PBE run on Co2 Ge2 Sc3 Si1 (space group Cmcm, No. 63) finished: formation energy = -0.74 eV per atom
rigid-ion Morse (force field) run on Fe2 O3 (space group R-3c, No. 167), -0.8% (0001) biaxial strain finished: energy relative to the unstrained cell = 1.525 meV/atom, mean in-plane stress, positive in tension = -3.266 GPa
PBEsol run on Al2 Nb1 Ni9 (space group P4/mmm, No. 123) finished: formation energy = -0.44 eV per atom
PBE run on S1 Se1 Zn2 (space group P-4m2, No. 115), +0.75% (110) biaxial strain finished: hole mass (harmonic mean over directions) = 0.306 m_e, energy relative to the unstrained cell = 0.533 meV/atom, mean in-plane stress, positive in tension = 0.590 GPa
RPBE run on β-Y2Si2O7 finished: theoretical band gap = 5.10 eV
PBE run on Ba3 O9 Sn1 Ti2 (space group Pmm2, No. 25) (remark: doubtful) finished: hole mass (harmonic mean over directions) = 1.206 m_e
PBEsol run on Al1 N8 O6 Si6 Y3 (space group Cm, No. 8) finished: hole mass (harmonic mean over directions) = 1.797 m_e
PBE run on I1 O4 Rb1 (space group F-43m, No. 216) finished: volume = 26.0 Å³ per atom; vs expt.: I1 O4 Rb1 (I41/a): volume = 19.04 Å³/atom (diffraction)
HSE06@PBE run on Cd1 O4 Pb3, 2D slab, biaxial in-plane strain ε = +1.6% (remark: doubtful) finished: ionization energy = 5.13 eV
r²SCAN run on As1 Ba2 Br2 Cs1 (space group P-6m2, No. 187) finished: electron effective mass = 0.35 electron masses
rev-vdW-DF2 run on Cr2 I2 O1 Se1 (space group Pmm2, No. 25), lattice fixed to that of Cr2OSI2 finished: density of states within about 0.2 eV of the Fermi level = 0.145 states/eV per atom, spin polarisation near the Fermi level = 99.91 %, largest spin moment on one atom = 3.031 μB
PBEsol run on Fe3 Mn3 Pb2 (space group P-6m2, No. 187), lattice fixed to that of Mn3Fe3Sn2 finished: mean distance to the nearest neighbour = 2.474 Å, mean distance from the Pb site to its 12 nearest neighbours = 2.711 Å
r²SCAN run on CsCl-type LiHg (space group Pm-3m, No. 221) finished: volume = 18.2 Å³ per atom; vs expt.: volume = 17.76 Å³/atom (diffraction)
GW (G0W0@PBE) run on cubic BaTiO3 (space group Pm-3m, No. 221), +1.8% shear, axes [001] and [110] finished: theoretical band gap = 2.99 eV; vs expt.: unstrained BaTiO3 (Pm-3m): band gap = 3.41 eV (thermal gap from high-temperature equilibrium conductivity (above 600 C), conductivity minimum vs PO2)
PBEsol run on rutile GeO2, under uniaxial strain of +1% in the [100] direction (remark: without LO-TO splitting) finished: highest zone-center phonon = 812 cm⁻¹; vs expt.: unstrained GeO2 (rutile, P42/mnm): highest zone-centre phonon = 870 cm⁻¹ (single crystal, nonpolarized backscattering Raman)
PBE run on Hf3 O8 Zr1 (space group I-42m, No. 121) finished: formation energy = -3.40 eV per atom
PW91 run on rock salt ZrN finished: bulk modulus = 252 GPa; vs expt.: bulk modulus = 248 GPa
r²SCAN run on 10H-SiC (space group P3m1, No. 156) finished: electron effective mass = 0.47 electron masses; vs expt.: SiC (6H, P63mc): electron mass = 0.69 m_e
PBEsol run on Ag1 Al1 S2 (space group P3m1, No. 156) finished: lattice constant a = 3.496 Å, lattice constant c = 6.754 Å, density = 4.623 g/cm³, mean distance to the nearest neighbour = 2.397 Å, shortest distance from Ag to its first shell of neighbours = 2.389 Å, longest distance from Ag to its first shell of neighbours = 2.648 Å; vs expt.: a = 3.5, c = 6.84 Å (diffraction); Ag1 Al1 S2 (chalcopyrite, I-42d): density = 3.94 g/cm³
r2SCAN+rVV10 run on C1 Ge5 Pb2 Si4 (space group P3m1, No. 156), external pressure of 4.5 GPa finished: density of states within about 0.4 eV of the Fermi level = 0.326 states/eV per atom
PBE run on Al2 Co1 Ru1 (space group P4/mmm, No. 123) finished: formation energy = -0.60 eV per atom
PBE+U run on Cu6Ti2CrF18 (space group P-3m1) finished: lattice constant a = 9.304 Å, lattice constant c = 4.756 Å
r²SCAN run on As4 La3 Pd3 (space group I-43d, No. 220) finished: formation energy = -1.13 eV per atom
r²SCAN run on SrCa3Zn2N4 (space group Amm2), +1.5% biaxial strain in the (001) plane (remark: doubtful) finished: electron effective mass = 1.31 electron masses